DFT (PBEsol) predicts that Ni2CoPt2Fe2 (space group #12) has a volume of 12.2 Å³/atom.

DFT (r2SCAN) gives Na3LiO4 (space group Amm2) (remark: doubtful: it relaxed to a cell whose proportions differ from the given one's by over 8%) a volume of 13.3 Å³/atom.

DFT (PBEsol) gives VAg2CuS3Se (space group #8) a volume of 23.4 Å³/atom.

DFT (r2SCAN) gives stannite Cu2ZnSiTe4 (space group I-42m) (-3% biaxial strain in the (110) plane) a volume of 25.6 Å³/atom.

MS1 predicts that TlSbF6 (space group #148) has a volume of 17.1 Å³/atom.

DFT (r2SCAN) predicts that CdCu2Sc3 (space group #123) has a volume of 18.6 Å³/atom.

hybrid DFT (HSE06) gives CePtSi (space group I41md) a volume of 20.2 Å³/atom.

PET-OMat-S (machine-learned potential) gives Cu6Co3TiZr2 (space group #69) (-0.8% equibiaxial strain in (001)) a volume of 13.2 Å³/atom.

r²SCAN+rVV10 gives B3N2As (space group R32) (-0.75% biaxial strain in the (0001) plane) a volume of 13.1 Å³/atom.

EAM (force field) gives CoPt (space group P-3m1) a volume of 13.0 Å³/atom. In experiments on CoPt (P4/mmm), the volume is 13.34 Å³/atom (diffraction).

PET-MAD-S 1.6 (machine-learned potential) predicts that In2TlCsICl3 (space group #8) has a volume of 37.7 Å³/atom.

rVV10 predicts that C6N6O3 (space group #4) (at 2 gigapascals) has a volume of 11.4 Å³/atom.